La2Ir3Ge5 (Ibam): theory against experiment

Band gap: calculated: r²SCAN 0.00 eV | lab: 0 eV (a metal, no gap)